Computed values

perovskite CrSmO3 by r²SCAN+U → mean atomic volume 11.3 Å3/atom [measured: CrSmO3 (Pm-3m): volume 11.50 Å³/atom (diffraction)]